Calculated properties

Q: What does r²SCAN give for MoGeO2 (R-3m) (-3% uniaxial strain along [11-20]) (remark: without LO-TO splitting)?
A: The highest Γ-point phonon frequency is 583 1/cm.

Task: estimate the PBEsol result for GaBP2 (P3m1, No. 156) (+2% uniaxial strain parallel to [1-100]) (remark: without LO-TO splitting).
Answer: highest Γ-point phonon frequency 705 1/cm

Task: estimate the PBEsol result for AlSnNaF6 (P1, No. 1) (remark: without LO-TO splitting).
Answer: highest Γ-point phonon frequency 590 1/cm

Q: What does HSE06 give for Mn3CdN (Pm-3m) (remark: not the ground state; without LO-TO splitting)?
A: The highest Γ-point phonon frequency is 484 1/cm.

Q: What does PBEsol give for Zn4Au4Y2CaSr (C2/m, No. 12) (-2.4% (001) biaxial strain) (remark: without LO-TO splitting)?
A: The highest Γ-point phonon frequency is 199 1/cm.

Task: estimate the PBEsol result for InAsS (P21/m, No. 11) (remark: without LO-TO splitting).
Answer: highest Γ-point phonon frequency 280 1/cm

Measurements on InCuSe2 (I-42d) find a highest zone-centre phonon of 212 cm⁻¹ (unpolarised far-infrared reflectivity).
Task: estimate the r²SCAN result for InCuSe2 (P3m1, No. 156) (remark: without LO-TO splitting).
Answer: highest Γ-point phonon frequency 231 1/cm

Task: estimate the HSE06 result for MgRaPH (P3m1, No. 156) (+0.5% (0001) biaxial strain) (remark: without LO-TO splitting).
Answer: highest Γ-point phonon frequency 1014 1/cm

Task: estimate the r²SCAN result for C54 TiGe2 (Fddd) (-0.5% uniaxial strain along [001]) (remark: without LO-TO splitting).
Answer: highest Γ-point phonon frequency 320 1/cm

Task: estimate the PBEsol result for LN-type TiZnO3 (remark: without LO-TO splitting).
Answer: highest Γ-point phonon frequency 767 1/cm

Task: estimate the Stillinger-Weber (force field) result for Cd6SSe4Te (P3m1) (remark: without LO-TO splitting).
Answer: highest Γ-point phonon frequency 353 1/cm

Q: What does r²SCAN give for Ruddlesden-Popper Zn2K3F7 (+2.4% (100) biaxial strain) (remark: without LO-TO splitting)?
A: The highest Γ-point phonon frequency is 459 1/cm.

Q: What does HSE06 give for L12 Ir3Hf (+0.75% shear, axes [001] and [110]) (remark: without LO-TO splitting)?
A: The highest Γ-point phonon frequency is 180 1/cm.

Q: What does r²SCAN give for Ni10PtFe (C2/m, No. 12) (-2.4% uniaxial strain parallel to [010]) (remark: without LO-TO splitting)?
A: The highest Γ-point phonon frequency is 294 1/cm.

Q: What does PBEsol give for AlGa2P2Sb (P3m1, No. 156) (at 1.5 GPa) (remark: without LO-TO splitting)?
A: The highest Γ-point phonon frequency is 427 1/cm.

Task: estimate the PBEsol result for InBNP (Pmc21, No. 26) (remark: without LO-TO splitting).
Answer: highest Γ-point phonon frequency 894 1/cm

Q: What does PBEsol give for Si7C (Amm2, No. 38) (remark: without LO-TO splitting)?
A: The highest Γ-point phonon frequency is 626 1/cm.

Task: estimate the PBEsol result for Ga2AlN2As (Imm2) (remark: without LO-TO splitting).
Answer: highest Γ-point phonon frequency 640 1/cm

Q: What does r²SCAN give for 1T-PdTe2 (-1.5% uniaxial strain parallel to [0001]) (remark: without LO-TO splitting)?
A: The highest Γ-point phonon frequency is 179 1/cm.

When unstrained NbS2 (3-layer polytype, R3m) is measured, the highest zone-centre phonon is 450 cm⁻¹ (Raman spectroscopy).
Q: What does GFN1-xTB (tight binding) give for 3R-NbS2 (R3m, No. 160) (+1% (0001) biaxial strain) (remark: doubtful: it relaxed to a cell whose proportions differ from the given one's by over 8%; without LO-TO splitting)?
A: The highest Γ-point phonon frequency is 330 1/cm.

Task: estimate the PBEsol result for Be3CdS3Se (Pmm2, No. 25) (-1.5% uniaxial strain parallel to [100]) (remark: without LO-TO splitting).
Answer: highest Γ-point phonon frequency 618 1/cm

Task: estimate the GFN1-xTB (tight binding) result for TiN (P-62m) (remark: without LO-TO splitting).
Answer: highest Γ-point phonon frequency 538 1/cm

Task: estimate the r²SCAN result for Sn2Si2CGe3 (Amm2, No. 38) (at 2 GPa) (remark: without LO-TO splitting).
Answer: highest Γ-point phonon frequency 537 1/cm

Task: estimate the r²SCAN result for Al3As2Sb (Imm2, No. 44) (+3% (010) biaxial strain) (remark: without LO-TO splitting).
Answer: highest Γ-point phonon frequency 340 1/cm

Q: What does HSE06 give for Zn2CdSeTe2 (P2, No. 3) (+1.2% uniaxial strain parallel to [010]) (remark: without LO-TO splitting)?
A: The highest Γ-point phonon frequency is 198 1/cm.

Q: What does PBEsol give for ZnPdLa2As2O2 (P-4m2, No. 115) (+0.8% (110) biaxial strain) (remark: without LO-TO splitting)?
A: The highest Γ-point phonon frequency is 426 1/cm.

Task: estimate the PET-OMat-S (machine-learned potential) result for GaLiPdBa (R3m, No. 160) (remark: without LO-TO splitting).
Answer: highest Γ-point phonon frequency 350 1/cm

Task: estimate the HSE06 result for Cd3SeC3 (P-6m2, No. 187) (remark: without LO-TO splitting).
Answer: highest Γ-point phonon frequency 1483 1/cm

Task: estimate the HSE06 result for Sn2Cd2CaSr (P3m1, No. 156) (remark: without LO-TO splitting).
Answer: highest Γ-point phonon frequency 179 1/cm

Task: estimate the N12 result for CdSiP2 (I-42d, No. 122) (+0.5% uniaxial strain parallel to [100]) (remark: without LO-TO splitting).
Answer: highest Γ-point phonon frequency 487 1/cm

Task: estimate the HSE06 result for ZnRuGa (Cmcm) (remark: without LO-TO splitting).
Answer: highest Γ-point phonon frequency 261 1/cm

Task: estimate the r²SCAN result for GaInSc2N4 (Pm, No. 6) (remark: without LO-TO splitting).
Answer: highest Γ-point phonon frequency 652 1/cm